Calculations on rocksalt SrTe (Fm-3m, cubic) (+3% biaxial strain in the (001) plane, other dimensions held) with WC (remark: doubtful) yield an electron effective mass of 0.36 electron masses.
With DFT-LDA, we obtain for TaSe2 (R-3m, rhombohedral) a volume of 20.9 Å³ per atom. As measured, TaSe2 (P63/mmc) has a volume of 21.58 Å³/atom (diffraction).
With DFT (PBEsol), we obtain for RuNiSi2 (P21) (+1.6% uniaxial strain along [001], other dimensions held) a mean distance to the nearest neighbour of 2.380 Å, a shortest distance from Si to its first shell of neighbours of 2.368 Å and a longest distance from Si to its first shell of neighbours of 2.931 Å.
Calculations on Au2In3Sn (R3m) (+0.5% uniaxial strain along [1-100]) with PBE+D3(BJ) yield a density of states within about 0.2 eV of the Fermi level of 0.356 states/eV per atom.